Simulation summary

ordered Sn0.125Ge0.125Si0.75 [R3m, #160], under 1 GPa pressure
functional: LDA
calculated Eg: 0.28 eV

Bi2SbSe3 [P-3m1, #164]
functional: r²SCAN
calculated Eg: 0.00 eV

AlBN2 [P-6m2]
functional: HSE06@PBE
calculated Eg: 4.45 eV

TaBiLaKO6 [P4mm, #99]
functional: LAK
calculated Eg: 2.00 eV

NbWAl10 [P312], +3% biaxial strain in the (0001) plane
functional: LAK
calculated Eg: 0.00 eV

NaCl-type calcium selenide
functional: GW (G0W0@PBE)
calculated Eg: 3.74 eV
experiment: band gap = 3.85 eV (NaCl type, single crystal, 2 K, indirect, X conduction band to Γ valence band)

ordered Zr0.5Ti0.5O2 [I-4m2, #119], +2% (001) biaxial strain, out-of-plane dimension fixed
functional: GW (G0W0@PBE)
calculated Eg: 3.55 eV
experiment: unstrained Zr0.5Ti0.5O2 (alloy, Pbcn): band gap = 3.65 eV (diffuse reflectance at room temperature)

aluminum phosphate [P6_3mc, #186]
functional: HSE03
calculated Eg: 6.76 eV
experiment: AlPO4 (phase not stated): optical gap = 8.1 eV

NbFeLiO4 [Imma, #74]
functional: LDA
calculated Eg: 0.00 eV

HfTiN2 [P-6m2], on the lattice of HfZrN2
functional: LDA
calculated Eg: 0.00 eV

ordered MnS0.5Se0.5 [P-6m2, #187], under 10 GPa pressure
functional: GGA-PBEsol
calculated Eg: 0.00 eV

GeSi3O8 [Pmmm], +2.25% shear strain between [001] and [100]
functional: GW (G0W0@PBE)
calculated Eg: 6.63 eV

rutile NiF2 [P42/mnm]
functional: r2SCAN+rVV10
calculated Eg: 3.03 eV
experiment: band gap = 9.0 eV

beta-brass (CuZn) [Pm-3m]
functional: AM05
calculated Eg: 0.00 eV
experiment: band gap = 0 eV (metallic, no gap)

Ruddlesden-Popper ZrBa2S4, biaxially strained by -0.5% in the (001) plane
functional: GGA-PBE
calculated Eg: 0.57 eV

Mo3WSi8 [Immm], +1.5% biaxial strain in the (010) plane
functional: GGA-PBE
calculated Eg: 0.00 eV

ZrGe2SiS8 [Imm2, #44], under 4 GPa pressure
functional: optB88-vdW
calculated Eg: 0.00 eV

zinc-blende SiGe [F-43m]
functional: rev-vdW-DF2
calculated Eg: 0.70 eV
experiment: Si0.5Ge0.5 (alloy, amorphous): optical gap = 1.43 eV (film, hydrogenated a-Si,Ge:H, about 50 at.% Ge, magnetron sputtered, Tauc plot)

ordered Hf0.25Ti0.75O2 [Pm, #6], +2% (001) biaxial strain, out-of-plane dimension fixed
functional: GGA-PBE
calculated Eg: 2.70 eV

AlGaO3 [R3m, #160], biaxially strained by -1.6% in the (11-20) plane
functional: TASK
calculated Eg: 4.78 eV
experiment: AlGaO3 (alloy, R-3c): band gap = 6.45 eV (film, XPS energy-loss onset)

Pb2HfSnO6 [P4/mmm]
functional: HSE06@PBE
calculated Eg: 3.62 eV

Ge2Bi2SeTe4 [Cm], +2% biaxial strain in the (001) plane
functional: rev-vdW-DF2
remark: doubtful: the k-points may have missed a band edge, or a crossing of bands
calculated Eg: 0.22 eV

MoSeTe [P-3m1, #164], biaxially strained by +1.5% in the (0001) plane
functional: LDA (VWN)
calculated Eg: 0.36 eV

RbCsTeI6 [F-43m, #216]
functional: GGA-PBEsol
calculated Eg: 1.10 eV

ordered NaMnP0.25As0.75 [Pmm2, #25]
functional: GGA-PBE
calculated Eg: 0.00 eV

TlAgTe [Pnma, #62], biaxially strained by +0.8% in the (001) plane
functional: HSE06@PBE
calculated Eg: 1.14 eV

Ca2Ge [Pnma], -1.5% biaxial strain in the (001) plane
functional: GGA-PBEsol
calculated Eg: 0.19 eV

gamma-GaSe [R3m]
functional: LDA
calculated Eg: 0.56 eV
experiment: band gap = 2.0 eV

GaAl2PAs2 [Cm], -1.5% biaxial strain in the (001) plane
functional: GGA-PBEsol
calculated Eg: 1.16 eV

Be3La2P4 [P-6m2], -0.75% biaxial strain in the (0001) plane
functional: AM05
calculated Eg: 0.00 eV

rock-salt zirconium nitride [Fm-3m, #225], biaxially strained by -3% in the (001) plane
functional: r²SCAN
calculated Eg: 0.00 eV
experiment: unstrained ZrN (Fm-3m): band gap = 0 eV (a metal, no gap)

ordered Zn0.5Cd0.5Ga2Se4 [C2, #5]
functional: HSE06@PBE
calculated Eg: 2.29 eV